As measured, unstrained H4Pb2CuO4Cl2 (P4mm) has a volume of 14.63 Å³/atom (diffraction). DFT-PBEsol gives diaboleite (H₄Pb₂CuO₄Cl₂) (-1% biaxial strain parallel to (001)) a volume of 14 Å³ per atom.
rev-vdW-DF2 gives monoclinic MoWO₆ in P2₁/m (uniaxial [010] strain of -0.8%) a volume of 13 Å³ per atom.
DFT-PBEsol predicts that orthorhombic Al₃As₂Sb in C222 has a volume of 25 Å³ per atom.
When BPO4 (I-4) is measured, the volume is 10.38 Å³/atom (diffraction). DFT (r2SCAN) gives cristobalite-type BPO4 in I-4 a volume of 11 Å³ per atom.
MEAM (force field) gives orthorhombic Ni₃Co₃Fe₂ in Pmmm (+1.5% biaxial strain parallel to (001)) a volume of 11 Å³ per atom.
PBE+D3(BJ) gives tetragonal WVN₂Se₂ in P4/mmm (+3% biaxial strain parallel to (001)) a volume of 15 Å³ per atom.
DFT-PBE predicts that tetragonal CuNdLaO₄ in I4mm (uniaxial [110] strain of -0.8%) has a volume of 14 Å³ per atom.
RPBE predicts that Ag2AuSn in P3m1 (+0.5% biaxial strain in the (0001) plane) has a volume of 21 Å³ per atom.